BaZn2N2 [I41/amd] was studied in r2SCAN meta-GGA, where its bulk modulus B equals 68 GPa.
Within HSE06 hybrid DFT, LaNb7O19 [P1] is found to have a volume of 14 Å³/atom. Experimentally, LaNb7O19 (P321) has a volume of 12.58 Å³/atom (diffraction).